Formula	Symmetry	experiment	Theory	Remark	Result
Ge2N3H	Cmc2_1	-	r²SCAN, of the electrons alone	-	index of refraction (n) 2.054; optical anisotropy Δn 0.028
fluorite-type Ga2Pt	Fm-3m	volume = 17.21 Å³/atom (diffraction)	DFT (PBEsol)	-	volume 17.3 Å³ per atom
Bi2SeBr	R-3m	-	r²SCAN+rVV10	-	formation enthalpy -0.45 eV atom⁻¹
LaLiI2	P-3m1	-	r2SCAN meta-GGA	-	ρ(300 K) for 8 nm × 8 nm wire from r2SCAN 65.5 μΩ-cm
disilver trioxide	Fdd2	density = 7.084 g/cm³	r2SCAN meta-GGA	-	density ρ 7.00 g/cm³; decomposition energy ΔEd (compound minus competing phases) 86 meV/atom; cohesive energy (E_coh) 2.90 eV atom⁻¹
ZnAu2Hf	Fm-3m	-	r2SCAN meta-GGA	-	density ρ 15.16 g/cm³; decomposition energy ΔEd (compound minus competing phases) 10 meV/atom; cohesive energy (E_coh) 4.13 eV atom⁻¹; electronic DOS g(EF) 0.38 per eV per atom
BiSr	P6_3/mmc	-	DFT (PBE)	-	net spin moment 0.00 μB per atom
BaSi2Se5	Fd-3m	-	r²SCAN+rVV10 with independent particles and HSE06's gap, at 589 nm	-	Δn at 589 nm (for hν < direct Eg) 0.000
tau-zirconium monohydrogen phosphate	-	-	r2SCAN meta-GGA	-	net spin moment 0.00 μB per atom
Pb2BaS3	Pmmn	-	r²SCAN+rVV10	-	heavier-carrier mean m* 0.60 m_0
sodium hexafluorostannate	P4_2/mnm	-	r²SCAN+rVV10	without LO-TO splitting	highest phonon wavenumber at q = 0 (without LO–TO splitting) 605 cm-1
AlCu2Mg	P3m1	-	r2SCAN meta-GGA	-	spectral width of the hyperbolic region 0.00 eV; chroma C* 1; lightness index L* 86; a* (+ red, − green) -1; b* component in CIE L*a*b* color space -1; lowest plasma energy Ep over electric-field directions 5.02 eV
WSeBr4	I4	-	r²SCAN+D4	-	theoretical Kane energy EP of the lowest direct interband transition 0.04 eV; theoretical optical absorption edge minus bandgap 0.08 eV
AuNH3Br	P2_1/m	-	HSE06 hybrid DFT	-	theoretical minimum direct energy gap 3.33 eV
PtLu2CO2	Immm	-	r²SCAN+rVV10	-	formation enthalpy -2.34 eV atom⁻¹
6H-rubidium magnesium chloride	P6_3/mmc	volume = 25.54 Å³/atom (diffraction)	r²SCAN+rVV10	-	volume 25.0 Å³ per atom